Simulation summary

* Ti3Pt (space group Pm-3m): mBEEF calculated VBM–CBM gap 0.00 eV; vs experiment: Ti3Pt (Pm-3n): band gap 0 eV (a metal, no gap)
* NiTe, sheet, two layers, turned 180°, Te over a deeper Te: HSE06+D3(BJ) calculated VBM–CBM gap 0.00 eV
* NbIrSi (space group F-43m): DFT-HSE06 vL (polycrystal) 5.953 km/s, transverse elastic wave velocity in the polycrystal 3.121 km/s, Debye temperature from elastic constants 403.8 K
* ZrPt2Ga (space group P63/mmc): WC electronic density of states near the Fermi level (within about 0.4 eV) 0.434 states/eV per atom